DFT results

formula; space group; case; functional; remark; result; measured
HfPtS4; P2/m; -3.6% biaxial strain in the (100) plane; PBE+D3(BJ); doubtful; "average ε∞ 13.53; static refractive index n(0) averaged over directions 3.678"; -
AlB3P4; P-43m; +0.5% uniaxial strain along [111]; GGA-PBEsol; doubtful; average ε∞ 10.10; -
cubic perovskite STO; -; -; GGA-PBEsol; -; average ε∞ 6.394; electronic permittivity = 5.1 (cubic perovskite, single crystal, ellipsometry)
cesium silver bismuth bromide double perovskite; -; under uniaxial strain of -0.75% in the [111] direction; GGA-PBEsol; -; "average ε∞ 5.485; static refractive index n(0) averaged over directions 2.342; optical anisotropy Δn (ne − no) -0.002"; -
trigonal Rb₂ZrF₆ (rubidium hexafluorozirconate); P3̄m1; -; GGA-PBE; -; "average ε∞ 2.152; static refractive index n(0) averaged over directions 1.467; optical anisotropy Δn (ne − no) -0.017"; -
trigonal InAl₃P₂As₂; P3m1; -; GGA-PBEsol; doubtful; "average ε∞ 9.752; static refractive index n(0) averaged over directions 3.123"; -
orthorhombic B₃NP₂; Imm2; -; GGA-PBEsol; doubtful; "average ε∞ 8.666; static refractive index n(0) averaged over directions 2.944"; -
rhombohedral Ga₂O₃ (gallium(III) oxide); R3̄c; using the Sc₂O₃ cell parameters; GGA-PBE; doubtful; "average ε∞ 6.276; static refractive index n(0) averaged over directions 2.505"; "unstrained Ga2O3 (C2/m): refractive index = 1.93; unstrained Ga2O3 (β, C2/m): electronic permittivity = 3.57"
InAlN2; Pmn21; -; PBE+D2; doubtful; "average ε∞ 6.120; static refractive index n(0) averaged over directions 2.474"; -
rhombohedral Tl₃SbS₃; R3m; under uniaxial strain of +0.75% in the [112̄0] direction; GGA-PBEsol; doubtful; "average ε∞ 11.55; static refractive index n(0) averaged over directions 3.399"; -
rhombohedral ScInN₂; R3̄m; under uniaxial strain of -0.75% in the [0001] direction; GGA-PBEsol; -; average ε∞ 9.321; -
half-Heusler HfNiSi; -; -2.25% equibiaxial strain in (001), other strain components zero; GGA-PBE; doubtful; "average ε∞ 19.43; static refractive index n(0) averaged over directions 4.408"; -